DFT results

Calculations on SrMg2H6 in P-31m (-0.75% (11-20) biaxial strain) with vdW-DF-C09 yield a cell volume per atom of 12.7 Å3/atom.
With PET-OMAD-S (machine-learned potential), we obtain for GaBP2 in P3m1 (+0.8% (10-10) biaxial strain) a cell volume per atom of 15.7 Å3/atom.
With MACE-MPA-0 (machine-learned potential), we obtain for Nb4InSiC2 in P-6m2 a cell volume per atom of 15.1 Å3/atom.
Calculations on Mn3AgN in P-4m2 with MACE-MPA-0 (machine-learned potential) (remark: doubtful) yield a cell volume per atom of 12.4 Å3/atom. As measured, Mn3AgN (Pm-3m) has a volume of 12.99 Å³/atom (diffraction).
Calculations on YVO4 in P4/nbm with TM yield a cell volume per atom of 11.7 Å3/atom. As measured, YVO4 (I41/amd) has a volume of 13.28 Å³/atom (diffraction).
With PET-OMAD-S (machine-learned potential), we obtain for MgSiO3 in R32 a cell volume per atom of 8.7 Å3/atom. In experiments on MgSiO3 (Pbca), the volume is 10.39 Å³/atom (diffraction).
With PBEsol, we obtain for CaCdMgSi2 in I-4m2 a cell volume per atom of 20.8 Å3/atom.
With r²SCAN+rVV10, we obtain for Cd3Hg2Te5 in R3m a cell volume per atom of 34.7 Å3/atom.
Calculations on ZrAu4 in I4/m with EAM (force field) yield a cell volume per atom of 18.8 Å3/atom.
Calculations on SrPt2Ag3 in P6/mmm with r2SCAN yield a cell volume per atom of 20.2 Å3/atom.
Calculations on Hf3ZrCN3 in P3m1 with PET-OMat-S (machine-learned potential) yield a cell volume per atom of 12.1 Å3/atom.
With r2SCAN, we obtain for CaTiB4 in P6/mmm a cell volume per atom of 10.2 Å3/atom.
With PET-OMAD-S (machine-learned potential), we obtain for ScO2 in C2/m a cell volume per atom of 10.4 Å3/atom.
With PBEsol, we obtain for BaSrMgAs2 in Cmc21 a cell volume per atom of 29.6 Å3/atom.
Calculations on Lu2IrNi3 in R-3m with PET-OMat-S (machine-learned potential) yield a cell volume per atom of 15.3 Å3/atom.
Calculations on TiCuAl3 in I4mm with HSE06 yield a cell volume per atom of 15.0 Å3/atom.
Calculations on V2MoO8 in Cm with r2SCAN yield a cell volume per atom of 13.3 Å3/atom. Measurements on V2MoO8 (Cmm2) find a volume of 13.18 Å³/atom (diffraction).
With PBEsol, we obtain for LiHg2AlSe4 in I-4 (+3% (110) biaxial strain) a cell volume per atom of 26.4 Å3/atom.
Calculations on thortveitite-type In2Ge2O7 with MS1 yield a cell volume per atom of 13.1 Å3/atom. Experimentally, it has a volume of 12.73 Å³/atom (300 K, diffraction).
Calculations on Hg3Sb2I2 in P-1 with HSE06+D3(BJ) yield a cell volume per atom of 33.9 Å3/atom.
Calculations on Cu3Te in Pm-3m with HISS+SOC yield a cell volume per atom of 15.4 Å3/atom.
Calculations on Ti3C in Immm with PBEsol yield a cell volume per atom of 14.2 Å3/atom.
With r2SCAN, we obtain for Ga4NP2As in Cm (+2.4% (001) biaxial strain) a cell volume per atom of 18.8 Å3/atom.
With SevenNet-l3i5 (machine-learned potential), we obtain for NbNi6Ga in P-6m2 a cell volume per atom of 11.9 Å3/atom.